Calculated properties

neodymium magnesium titanate (Nd2MgTiO6) in P21/m, (10-1) surface by DFT-r2SCAN -> surface formation energy 1.41 J m⁻²
In2ThI6 in P21/c by DFT-HSE06 -> theoretical bandgap energy 2.94 eV
SrAu2 in Imma, (121) surface by DFT-PBE -> electron work function 3.27 eV
calcium titanium sulfide (CaTiS3) in R-3 by the learned potential PET-MAD, at its own relaxed structure and not DFT's -> MLIP-relaxed volume 21.87 A^3/atom, MLIP formation energy of the MLIP-relaxed structure -1.804 eV/atom, MLIP hull distance at the MLIP-optimized geometry 64 meV per atom
Ce2H(NH2)N2 in Pm by Slack's formula on r2SCAN+rVV10's elastic constants -> lattice thermal conductivity estimated with the Slack equation at 300 K 5.4 W/(m·K)
BaLuInO4 in Pnma by DFT-r2SCAN -> atomic volume 14.5 A^3/atom
Al2In2PAs3 on −2%-strained Al3InAs2Sb2 (anion first) by HSE06 with PBE spin-orbit shift and PBE potential alignment (remark: positive if it keeps its carrier in the second material) -> valence band offset (VBO) 0.373 eV, ΔECB 0.0994 eV
center formed by B→C substitution at (0,0) and (1,2), N→C at (1,1) and (1,2), N→O at (-1,1) and B→Be at (-1,1) in (+1, +1)%-strained hexagonal BN by ΔSCF with r2SCAN (spin-purified singlet) -> 0–0 transition energy 1.970 eV
Na2PbHg3Cl12 in P2/m by HSE06+D3 -> atomic volume 26.9 A^3/atom
iron oxyfluoride (FeOF) in Pmmn by r2SCAN+rVV10 -> atomic volume 10.9 A^3/atom
HF with O=C(O)C(F)Cl as an additive (temperature 230 °C, pressure 5000 Pa) by PySCF (B3LYP, small basis) (remark: the pressure is the additive's, beside 1,000 Pa of HF) -> transition state energy ETS with the helper molecule on nitride -0.38 eV, branching fraction of the additive-assisted channel in nitride etching 0.67, oxide TS energy (with additive) 0.04 eV, log₁₀ of the nitride selectivity S_nitride 2.41
In3Te2Se2 in R-3m by optB86b-vdW -> energy of exfoliation 22.4 meV/Å²
NaSi3BO8 in P-1 by DFT-r2SCAN -> atomic volume 11.3 A^3/atom; vs measured: volume = 11.30 Å³/atom (diffraction)
2H-cuprous aluminate by DFT-r2SCAN -> crystallographic density Dx 5.14 g cm⁻³, energy relative to the most stable decomposition products -29 meV per atom, atomization energy per atom 5.58 eV/atom; vs measured: CuAlO2 (rhombohedral, R-3m): density = 5.104 g/cm³ (X-ray)
thiogallate-type cadmium thioaluminate, start: r²SCAN by G₀W₀@r2SCAN -> minimum direct G0W0 band gap (r2SCAN starting point) 4.64 eV, smallest vertical gap minus band gap by single-shot GW on r2SCAN orbitals 0.04 eV; vs measured: band gap = 3.82 eV (single crystal, 295 K, transmittance and reflectance)
Li2PdCl6 in R-3 by HSE06+D3 -> εs 5.9
Ba2ThC6 (010) in Cmmm by r2SCAN+rVV10 -> surface formation energy 0.49 J m⁻²
KNi2MnO6 in R-3 by r2SCAN+U -> magnetization M 0.00 μ_B/atom
LaRhAs (112) in I41md by DFT-PBE -> surface formation energy 0.89 J m⁻²
C in Al40Ga4In4N48 by HSE (32% exact exchange) with Kumagai-Oba charge correction -> ε(+/−) depth 1.39 eV, effective Hubbard U of the defect 0.945 eV
Na2CdBr2F2 in I4/mmm by DFT-r2SCAN -> effective mass of electrons 0.41 m_0
SbO(AsO4) in C2/c by DFT-HSE06 -> theoretical minimum direct energy gap 4.00 eV
MgAl2Se4 in R-3m by DD-RSH-CAM with spin-orbit coupling -> theoretical bandgap energy 2.51 eV
hydrogen dissolved in Ir alloyed with 100 ppm Ti at 530 °C by PBE with harmonic solubility and trapping -> log₁₀ of the apparent Sieverts' constant KS in mol/(m³·√Pa) -6.05